Simulation summary

Y₂BaS₃ (P3̄m1) was studied in SevenNet-l3i5 (machine-learned potential), where its Hill shear modulus equals 31.63 GPa, its E_VRH equals 82.52 GPa, its C11 equals 106.7 GPa, its C12 equals 44.02 GPa, its C13 equals 56.44 GPa and its C33 equals 106.7 GPa.
Within LDA+SOC, Ag₃FrS₂ (P3̄m1) is found to have an atomic volume of 28.4 Å^3/atom.
Within DFT-PBEsol, In4GaP3Sb2 (R3m) (+1.6% biaxial strain in the (11-20) plane) is found to have a frequency of the lowest Γ-point optical mode (negative values denote imaginary frequencies) of 26.91 cm-1.
Within MS-B86bl, Pt₂YLa (Amm2) (+1.6% biaxial strain in the (001) plane) is found to have an atomic volume of 23.9 Å^3/atom.
Within DFT-HSE06, CuZnAs (P63mc) is found to have a heat of formation of -0.16 eV atom⁻¹.
AlHBr (Immm) was studied in GAM (remark: doubtful: it relaxed to a cell whose proportions differ from the given one's by over 8%; without LO-TO splitting), where its highest phonon wavenumber at q = 0 (without LO–TO splitting) equals 4405 cm-1.
Within DFT-r2SCAN, Al₃NiTa₂ (R3̄m) is found to have an electronic density of states near the Fermi level (within about 0.2 eV) of 0.474 states/eV per atom.
Cs₂SeI₄ (I4/mmm) was studied in DFT-HSE06 (remark: without LO-TO splitting), where its highest phonon wavenumber at q = 0 (without LO–TO splitting) equals 138 cm-1.
Within r2SCAN+D3(BJ), SnGe₅P₆ (Cm) (at 3 GPa) is found to have a d_max from Sn to its first coordination shell of 2.587 Å and a relative volume change of -6.526 %.
B1 strontia (+1.6% biaxial strain in the (001) plane) was studied in r2SCAN+D3(BJ)-ATM, where its strain energy per atom equals 5.444 meV per atom and its mean biaxial stress (tension positive) equals 3.073 GPa.
Within DFT-r2SCAN, sodium hydrogen selenide (P2₁/m) is found to have an atomic volume of 19.3 Å^3/atom.
Within DFT-PBEsol, Zn₆CuMn (P4/mmm) (-2% biaxial strain in the (001) plane) is found to have a magnetization M of 0.36 μ_B/atom.
hcp ruthenium metal (P6₃/mmc) was studied in rev-vdW-DF2 (remark: doubtful: the k-mesh, or the interpolation on it, may be too coarse), where its frequency of the lowest Γ-point optical mode (negative values denote imaginary frequencies) equals 195.8 cm-1.
ZnCd₃O₄ (Cmmm) was studied in PBE0-1/3, where its calculated band gap equals 2.29 eV. When ZnCd3O4 (alloy, Fm-3m) is measured, the optical gap is 2.8 eV.
V₅ZrN₆ (P3̄m1) (on the lattice of ZrTi5N6) was studied in DFT-r2SCAN, where its electronic density of states near the Fermi level (within about 0.4 eV) equals 0.878 states/eV per atom.
Ag4TiTe4 (I-42m) was studied in GAM, where its C13 equals 17.33 GPa, its C33 equals 31.93 GPa, its C44 equals 10.95 GPa, its polycrystalline Poisson's ratio ν (Hill average) equals 0.308, its aggregate compressional wave velocity V_P equals 2.504 km/s and its speed of sound (shear waves, polycrystal) equals 1.319 km/s.